Calculations on a sheet of TiPbSe2Te2 with rVV10 yield a mean density of states in a window of roughly ±0.2 eV centred on E_F of 0.551 states/eV per atom.
Calculations on ZrSiC2 [No. 156] (+1% biaxial strain in the (0001) plane) with DFT-PBEsol (remark: without LO-TO splitting) yield a highest phonon wavenumber at q = 0 (without LO–TO splitting) of 842 cm-1.
Calculations on HZO [No. 59] (+1.6% uniaxial strain along [001]) with PBE0@PBE yield a computed direct band gap of 7.000 eV.
With DFT (r2SCAN), we obtain for ε-FeSi [P213] an atomic volume of 11 Å³ per atom.
With DFT (LDA), we obtain for CdMg [No. 187] a bulk modulus of 53 GPa.
With SevenNet-l3i5 (machine-learned potential), we obtain for tantalum pentoxide [No. 25] (+1.6% biaxial strain in the (001) plane) (remark: doubtful) an atomic volume of 13 Å³ per atom. In the lab, unstrained Ta2O5 (Pmmm) shows a volume of 12.73 Å³/atom (diffraction).
Calculations on C11b Cr2Al (-1% uniaxial strain along [110]) with CHGNet 0.3.0 (machine-learned potential) (remark: without LO-TO splitting) yield a highest phonon wavenumber at q = 0 (without LO–TO splitting) of 323 cm-1.
Calculations on BiPb2TaO6 [No. 12] with DFT-PBEsol yield an electron effective mass m* of 0.43 m0.
Calculations on NiAs-type chromium monotelluride with DFT (r2SCAN) yield a mean density of states in a window of roughly ±0.2 eV centred on E_F of 0.412 states/eV per atom, a mean Fermi speed of 4.200 10⁵ m/s, a spin polarization near the Fermi level of 47.03 % and a highest spin moment of any atom of 3.813 Bohr magnetons. As measured, CrTe (P63/mmc) has an ordered moment of 2.45 μB (NiAs type, for Cr).
Calculations on Ta6O13 [No. 12] (+2.4% biaxial strain in the (001) plane, other dimensions held) with DFT-PBEsol yield a mean density of states in a window of roughly ±0.4 eV centred on E_F of 0.285 states/eV per atom, a strain energy per atom of 21.46 meV per atom and an average in-plane stress (tensile positive) of 10.03 GPa.
With PET-MAD-S 1.6 (machine-learned potential), we obtain for Ta5Nb [No. 10] (-2.4% uniaxial strain along [001]) an atomic volume of 18 Å³ per atom.
Calculations on Ta2Nb2CN3 [No. 8] (-1.5% uniaxial strain along [100]) with PET-MAD-S 1.6 (machine-learned potential) yield a strain energy per atom of 1.799 meV per atom and a uniaxial normal stress (compression negative) of -3.624 GPa.
Calculations on HfSnO4 [P-4m2] with CHGNet 0.3.0 (machine-learned potential) yield a lowest zone-center optical phonon frequency (negative if imaginary) of -108.8 cm-1.
With HSE06@PBE, we obtain for rutile GeO2 [P42/mnm] (-1% biaxial strain in the (001) plane) a computed direct band gap of 3.051 eV. In experiments on unstrained GeO2 (rutile, P42/mnm), the band gap is 4.6 eV.
With DFT-PBE, we obtain for Zr3Mn2Si3 [Amm2] a computed E_g sampled on the k-grid (possibly larger than the full-zone gap, set to 0 when less than 0.1 eV) of 0.00 eV.
Calculations on rhombohedral perovskite potassium niobate with DFT (r2SCAN) yield an atomic volume of 13 Å³ per atom. In experiments on KNbO3 (P4mm), the volume is 12.98 Å³/atom (diffraction).
Calculations on cubic strontium fluoride (+1% biaxial strain in the (110) plane, other dimensions held) with PET-OMat-S (machine-learned potential) yield a strain energy per atom of 1.574 meV per atom and an average in-plane stress (tensile positive) of 1.463 GPa.
Calculations on In2GaAlN4 [No. 156] with GLLB-SC yield an electron effective mass m* of 0.14 m0.
With PET-OMAD-S+D3(BJ) (machine-learned potential), we obtain for GaAl4Sb5 [No. 82] a G_H of 29.25 GPa, an E_Hill of 74.68 GPa, an elastic tensor component C11 of 88.25 GPa, an elastic tensor component C12 of 36.01 GPa, an elastic tensor component C13 of 42.86 GPa and an elastic tensor component C33 of 81.81 GPa.
Calculations on Ni3S2 [R32] with WC yield an atomic volume of 13 Å³ per atom. Experimentally, Ni3S2 (R32) has a volume of 13.60 Å³/atom (diffraction).
Calculations on LiAg2Ga [Fm-3m] with DFT-PBEsol yield a mean density of states in a window of roughly ±0.2 eV centred on E_F of 0.267 states/eV per atom, a mean Fermi speed of 12.34 10⁵ m/s, a G_H of 31.54 GPa, an E_Hill of 84.18 GPa, an elastic tensor component C11 of 100.8 GPa and an elastic tensor component C12 of 76.90 GPa.
With HSE06@PBE, we obtain for 10H-silicon carbide [No. 156] (+3.6% uniaxial strain along [1-100]) a computed E_gap of 2.7 eV. Measurements on unstrained SiC (6H, P63mc) find a band gap of 3.02 eV (298 K).
With r2SCAN+SOC, we obtain for a two-dimensional (2D) nanosheet of MgSiS3 a mean density of states in a window of roughly ±0.2 eV centred on E_F of 0.309 states/eV per atom.
With DFT (r2SCAN), we obtain for Li4Co3OF8 [No. 8] (+2% biaxial strain in the (100) plane) an atomic volume of 10 Å³ per atom.